Simulation summary

| compound | space group | system | method | remark | result | lab value |
|---|---|---|---|---|---|---|
| WMoS4 | Pm | sheet, 4 layers | HSE06@PBE | - | computed band gap 1.44 eV | WMoS4 (alloy, P63/mmc): optical gap = 1.87 eV (1 layer, reflectance contrast at room temperature) |
| TiNbCN | R3m, No. 160 | (11-20)-oriented surface, thickness t = 6.2 Å | DFT (PBE) | - | DOS within ~0.2 eV of EF 0.450 states/eV per atom | - |
| Hf3SnS4Se2Te2 | - | sheet | DFT (PBEsol) | doubtful | work function φ 5.38 eV | - |
| AgCu₆ | C2/m, No. 12 | - | DFT (LDA) | - | DOS within ~0.2 eV of EF 0.285 states/eV per atom | - |
| TaW | Cmmm, No. 65 | (010)-oriented surface, thickness t = 18.5 Å | PET-OMAD-S (machine-learned potential) | - | surface energy per unit area 2.97 J m-2 | - |
| A15 V₃As | Pm-3n, No. 223 | - | DFT (PBEsol) | - | formation energy per atom -0.52 eV per atom | - |
| BN | P-6m2, No. 187 | atomically thin sheet, 4 ML | DFT (PBE) | doubtful | EA 1.53 eV | BN (cubic, F-43m): electron affinity = -0.3 eV |
| HgZn₂SeTe₂ | Cm, No. 8 | substitutional Ag on the Hg site, ε_biaxial = +4.5%, strain plane (10-10) in the ordered-cell basis, doping level 1/4 | DFT (PBEsol) | - | lattice parameter along the a axis 7.073 angstrom; unit cell dimension b 4.501 angstrom; c 10.98 angstrom; average of the 4 shortest interatomic distances from the doping site 2.667 angstrom; volumetric strain based on volume per atom -1.566 % | - |
| Lu2Sc3N5 | Immm | (010) surface, 9.2 Å film | DFT (PBE) | - | ionization potential (IP) 3.39 eV | - |
| ordered In₀.₅Al₁.₅O₃ | R3, No. 146 | substitutional N on the O site (4-fold site), 16.7% N-doped | HSE06@PBE | - | computed maximum bandgap in the neighbourhood of the Fermi energy 2.275 eV; computed HOMO-LUMO energy gap ΔEHL 1.698 eV; net μ_spin per cell 1 Bohr magnetons; largest single-site spin moment (m_max) 0.268 Bohr magnetons | - |
| ordered Sn₀.₂₅Ge₀.₂₅Si₀.₅O₂ | C2, No. 5 | - | DFT (LDA) | - | formation energy per atom -2.33 eV per atom | - |
| ordered Si₁.₅Ge₀.₅C | Imm2, No. 44 | - | DFT (PBE) | doubtful: it includes the strain energy of another functional's geometry | formation energy per atom 0.13 eV per atom | - |
| ordered PbS₀.₅Te₀.₅ | R-3m, No. 166 | - | hybrid DFT (HSE06) | - | computed maximum bandgap in the neighbourhood of the Fermi energy 1.033 eV; computed HOMO-LUMO energy gap ΔEHL 1.033 eV | - |
| MoP | P-6m2, No. 187 | (11-20)-oriented surface, thickness t = 4.8 Å | DFT (PBEsol) | - | work function φ 4.79 eV | - |
| Zn6STe5 | Cm | Ga substituting for Zn (site 6 of 6), 1 in 18 | PBEsol+D3(BJ) | - | computed maximum bandgap in the neighbourhood of the Fermi energy 0.515 eV; computed HOMO-LUMO energy gap ΔEHL 0.000 eV | - |
| HfTiSi2C4 | P3m1 | Ga substituting for Si (site 1 of 2), 1 in 8 | DFT (PBEsol) | - | substitution energy 2.04 eV | - |
| ScTaO4 | I-4m2 | (100) surface, 5.9 Å film | SevenNet-0 (machine-learned potential) | - | surface energy per unit area 0.84 J m-2 | - |
| SrCuMnAs2 | I-4m2 | (100) surface, 6.0 Å film | DFT (PBEsol) | - | surface energy per unit area 1.15 J m-2 | - |
| ZrPtS₂Se₂ | Pm, No. 6 | - | MACE-MPA-0+D3(BJ) (machine-learned potential) | - | formation energy per atom -0.88 eV per atom | - |
| Bi₄Sb₂Te₃S₆ | - | atomically thin sheet | BLYP | - | EA 4.53 eV | - |
| AlBSb₂ | R3m, No. 160 | (11-20)-oriented surface, thickness t = 8.0 Å | DFT (r2SCAN) | - | mean nearest-neighbour distance 2.370 angstrom; separation of the film's two opposite outermost atomic planes 7.187 angstrom; smallest interatomic separation 2.266 angstrom | - |
| RhAl | - | (110)-oriented film, thickness: approx. 8 Å | DFT (PBE) | - | work function φ 4.81 eV | - |
| W2MoS3Se3 | - | Br substituting for S (site 2 of 3) in a sheet, 1 in 9 | DFT (PBEsol) | - | ionization potential (IP) 3.99 eV | - |
| Cd₃SeTe₂ | P3m1, No. 156 | (11-20)-oriented surface, thickness t = 4.6 Å | HSE06@PBE | - | EA 3.41 eV | - |